Calculations on SnGeSi (space group C2/m) (-2.4% biaxial strain in the (100) plane) with PET-OMAD-S (machine-learned potential) yield a lowest optical-branch frequency at the BZ center (negative for an imaginary mode) of 48.51 cm-1.

When Cu2As (P4/nmm) is measured, the volume is 14.21 Å³/atom (diffraction). With AM05, we obtain for Cu2As (space group Fm-3m) a volume of 14.8 A^3/atom.

Calculations on Y2AlGaO4S2 (space group I4mm) with BEEF-vdW yield a volume of 15.4 A^3/atom.

With mTASK, we obtain for Fr2AgGaF6 (space group Fm-3m) (+1.5% biaxial strain in the (111) plane, other dimensions held) a theoretical energy gap of 5.09 eV.

Calculations on MoNi2Al (space group P4/mmm) (+3% shear strain between [110] and [001]) with DFT (r2SCAN) yield a density of electronic states g(E) within roughly 0.2 eV on either side of the Fermi level of 0.757 states/eV per atom, a ⟨v_F⟩ of 3.843 10⁵ m/s, an energy difference ΔE with respect to the unstrained lattice of 5.407 meV per atom and a shear stress of 4.707 GPa.

With DFT (PBEsol), we obtain for Sn2Ge5Si (space group P3m1) (+3% uniaxial strain along [0001], other dimensions held) an energy difference ΔE with respect to the unstrained lattice of 9.074 meV per atom and a σ (uniaxial, tension positive) of 3.619 GPa.

Calculations on AgSnSb2 (space group Cmmm) with PET-MAD-S 1.6 (machine-learned potential) yield a bulk modulus K of 62 GPa.

Calculations on Li2AlIrO4 (space group P2/m) with N12 yield an electron effective mass m* of 1.05 m0.

Calculations on AuAgBi4 (space group P4/mmm) with hybrid DFT (HSE06) yield a volume of 28.9 A^3/atom.

With DFT (PBEsol), we obtain for Ge5S4Se (space group I4/mmm) a formation energy from the elements of -0.27 eV per atom.

Calculations on TiNb5N6 (space group P-62m) with hybrid DFT (HSE06) yield a volume of 10.3 A^3/atom.

In the lab, TaNO (P21/c) shows a volume of 10.66 Å³/atom (diffraction). With DFT (PBEsol), we obtain for TaNO (space group I41md) a volume of 13.0 A^3/atom.

With hybrid DFT (HSE06), we obtain for SrGeF6 (space group Fm-3m) a formation energy from the elements of -3.22 eV per atom.

Calculations on Ru6AlSi (space group P4/mmm) with DFT (r2SCAN) yield a volume of 13.5 A^3/atom.

With MVS, we obtain for InAl3Sb4 (space group I-42m) (-2% biaxial strain in the (100) plane) a theoretical minimum vertical band gap of 1.720 eV.

Calculations on Hf2TiV3In2C2 (space group Fmmm) with r²SCAN+SOC yield a density of electronic states g(E) within roughly 0.4 eV on either side of the Fermi level of 0.724 states/eV per atom.

With DFT (r2SCAN), we obtain for ZnCd2STe2 (space group P3m1) a formation energy from the elements of -0.55 eV per atom.

In experiments on unstrained Li3N (P6/mmm), the volume is 11.36 Å³/atom (diffraction). Calculations on Li3N (space group Pm-3m) (-1% uniaxial strain along [001]) with BEEF-vdW yield a volume of 14.4 A^3/atom.

Calculations on CaGa2SiN4 (space group I-42m) (at 12 GPa) with r²SCAN+D3(BJ) (remark: without LO-TO splitting) yield a top zone-centre optical mode of 923 cm-1.

Calculations on SmCu2Ge2 (space group I4/mmm) with DFT (PBEsol) (remark: not the ground state) yield a volume of 17.0 A^3/atom.

With DFT (PBEsol), we obtain for LuCu2GaS4 (space group I-4) a lowest optical-branch frequency at the BZ center (negative for an imaginary mode) of 57.02 cm-1, a relative permittivity ε_r (electronic contribution, averaged over directions) of 7.990 and a static refractive index n(0) averaged over directions of 2.827.

Calculations on MnFe2Al3 (space group Cmmm) with hybrid DFT (HSE06) yield a volume of 13.9 A^3/atom.

With SevenNet-l3i5 (machine-learned potential), we obtain for MnFe3 (space group Pm-3n) a volume of 11.3 A^3/atom.

Calculations on Gd3CoSn (space group Pm-3m) with PET-OMat-S (machine-learned potential) yield a lowest optical-branch frequency at the BZ center (negative for an imaginary mode) of 44.53 cm-1.